{"formula": "Al2BiLaO6", "sg": "#123", "xc": "PET-OMat-S (machine-learned potential)", "remark": "without LO-TO splitting", "highest-frequency Γ mode without LO–TO splitting [cm-1]": 676}
{"formula": "CaF2-type nickel disilicide", "xc": "r2SCAN", "density of electronic states g(E) within roughly 0.2 eV on either side of the Fermi level [states/eV per atom]": 0.271, "average vF [10⁵ m/s]": 6.749}
{"formula": "2H-WSe2", "sg": "P63/mmc", "case": "-0.75% biaxial strain in the (0001) plane", "xc": "rev-vdW-DF2", "lowest Γ-point phonon frequency excluding acoustic modes (imaginary reported as negative) [cm-1]": 14.83}
{"formula": "MoTi2Hf3N6", "sg": "#6", "xc": "revTPSS", "density of electronic states g(E) within roughly 0.4 eV on either side of the Fermi level [states/eV per atom]": 0.370}
{"formula": "hexagonal tungsten carbide", "case": "(0001) plane strained biaxially by +3%, remaining dimensions unchanged", "xc": "r2SCAN", "density of electronic states g(E) within roughly 0.2 eV on either side of the Fermi level [states/eV per atom]": 0.152, "average vF [10⁵ m/s]": 5.101, "total energy per atom referenced to zero strain [meV/atom]": 52.95, "mean in-plane normal stress in the tension-positive convention [GPa]": 25.49}
{"formula": "Sn2Si3O10", "sg": "#5", "case": "constrained to the Ge2Si3O10 lattice", "xc": "r2SCAN", "remark": "doubtful", "directional harmonic mean hole mass ⟨1/mh*⟩⁻¹ [m_0]": 4.076}
{"formula": "Zn5HgS4Se2", "sg": "#8", "xc": "PBE+D3", "electron band mass [m_0]": 0.13}
{"formula": "Ag2TaNbO6", "sg": "R3", "case": "+1.2% biaxial strain in the (0001) plane", "xc": "TPSS", "electron band mass [m_0]": 0.67}
{"formula": "zinc metasilicate (ZnSiO3)", "sg": "#12", "xc": "LDA", "remark": "doubtful: it includes the strain energy of another functional's geometry", "enthalpy of formation [eV/atom]": -2.40, "experiment": "ZnSiO3 (phase not stated): formation enthalpy -1232 kJ/mol (298 K)"}
{"formula": "AgCuCo2", "sg": "#156", "xc": "PET-OMat-S (machine-learned potential)", "remark": "without LO-TO splitting", "highest-frequency Γ mode without LO–TO splitting [cm-1]": 285}
{"formula": "ZrSi2-type hafnium disilicide", "xc": "SCAN", "cell volume per atom [Å3/atom]": 16.0, "experiment": "volume 16.23 Å³/atom (diffraction)"}
{"formula": "Sc3Ga3In2N8", "sg": "#6", "xc": "PBEsol", "cell volume per atom [Å3/atom]": 13.4}
{"formula": "MoWO6", "sg": "#129", "case": "biaxial ε∥ = +0.5%, (001) plane", "xc": "r2SCAN", "cell volume per atom [Å3/atom]": 14.2}
{"formula": "Sn2FeNaO6", "sg": "#15", "case": "NSP calculation", "xc": "PBE", "calculated band gap Eg [eV]": 0.00}
{"formula": "TiZrHfN3", "sg": "#156", "case": "biaxial ε∥ = +2.4%, (0001) plane", "xc": "r2SCAN", "cell volume per atom [Å3/atom]": 11.4}
{"formula": "AlTa4C3 MAX phase", "case": "biaxial ε∥ = -1.2%, (0001) plane", "xc": "r2SCAN", "lattice parameter a [Å]": 3.087, "lattice constant c [Å]": 24.37, "mass per unit volume [g/cm^3]": 12.99, "mean nearest-neighbour distance [Å]": 2.266, "minimum first-shell distance around Ta [Å]": 2.156, "first-shell Ta bond distance (max.) [Å]": 2.231, "experiment": "unstrained AlTa4C3 (β (413 MAX phase), P63/mmc): density 13.2 g/cm³ (theoretical density from lattice parameters); unstrained AlTa4C3 (β, 413 MAX phase, P63/mmc): a = 3.09, c = 23.71 Å"}
{"formula": "V3Zr2C2N3", "sg": "#107", "case": "constrained to the Zr2Nb3C2N3 lattice", "xc": "PBE", "mean nearest-neighbour distance [Å]": 2.111, "avg. NN distance at the V site (6 neighbors) [Å]": 2.228}
{"formula": "Fe2STe", "case": "sheet, +4.8% uniaxial strain in its plane, at right angles to a shortest lattice vector", "xc": "WC", "remark": "doubtful", "electron work function [eV]": 4.36}
{"formula": "cementite-type Pd3P", "case": "-0.8% strain applied along the [010] axis", "xc": "revTPSS", "density of electronic states g(E) within roughly 0.4 eV on either side of the Fermi level [states/eV per atom]": 0.383}
{"formula": "Ni4SiGe3", "sg": "#6", "case": "biaxial ε∥ = +1%, (010) plane", "xc": "PBEsol", "density of electronic states g(E) within roughly 0.2 eV on either side of the Fermi level [states/eV per atom]": 0.333}
{"formula": "L12 PtFe3", "sg": "#221", "xc": "SevenNet-0 (machine-learned potential)", "enthalpy of formation [eV/atom]": -0.15}
{"formula": "GeSn2Zn3O6", "sg": "#25", "case": "6 GPa", "xc": "PBE+D3(BJ)", "cell volume per atom [Å3/atom]": 13.1}
{"formula": "Si3CGe2", "sg": "P3m1", "case": "+2.25% biaxial strain in the (0001) plane", "xc": "GFN1-xTB (tight binding)", "density of electronic states g(E) within roughly 0.2 eV on either side of the Fermi level [states/eV per atom]": 0.046, "total energy per atom referenced to zero strain [meV/atom]": 9.362, "mean in-plane normal stress in the tension-positive convention [GPa]": 3.771}
{"formula": "LiNa5F6", "sg": "#12", "case": "-1% strain applied along the [100] axis", "xc": "PBE", "total energy per atom referenced to zero strain [meV/atom]": 0.389, "uniaxial stress σ (positive in tension) [GPa]": -0.749}
{"formula": "δ-TiH2", "sg": "Fm-3m", "case": "-1.2% uniaxial strain along [111]", "xc": "PBEsol", "density of electronic states g(E) within roughly 0.2 eV on either side of the Fermi level [states/eV per atom]": 0.544, "average vF [10⁵ m/s]": 1.977, "total energy per atom referenced to zero strain [meV/atom]": -0.321, "uniaxial stress σ (positive in tension) [GPa]": 0.566}
{"formula": "InSeBr", "sg": "Pnma", "xc": "PBE+D3(BJ)", "enthalpy of formation [eV/atom]": -0.68}
{"formula": "Tl3ClBr2", "sg": "#187", "xc": "MACE-MPA-0 (machine-learned potential)", "G_VRH [GPa]": 5.26, "isotropic Young's modulus in the Voigt–Reuss–Hill (VRH) scheme [GPa]": 14.48, "c11 [GPa]": 23.11, "c12 [GPa]": 18.11, "c13 [GPa]": 15.79, "c33 [GPa]": 33.59}
{"formula": "zincblende cadmium selenide", "sg": "#216", "xc": "PBE0", "calculated minimum direct band gap [eV]": 1.921, "experiment": "band gap 1.7 eV (zincblende, 300 K)"}
{"formula": "Bi2Sr4O", "sg": "#139", "xc": "r2SCAN", "enthalpy of formation [eV/atom]": -1.73}
{"formula": "TiHfN2", "sg": "#123", "xc": "RPBE+SOC", "calculated band gap Eg [eV]": 0.00}
{"formula": "Nb2SrBaO6", "sg": "#123", "xc": "MACE-MPA-0 (machine-learned potential)", "remark": "without LO-TO splitting", "highest-frequency Γ mode without LO–TO splitting [cm-1]": 557}
{"formula": "Zn2VGe", "sg": "#123", "xc": "r2SCAN", "density of electronic states g(E) within roughly 0.2 eV on either side of the Fermi level [states/eV per atom]": 0.548, "average vF [10⁵ m/s]": 4.218, "spin polarization near the Fermi level [%]": 46.74, "maximum site-projected spin moment [μB]": 1.586}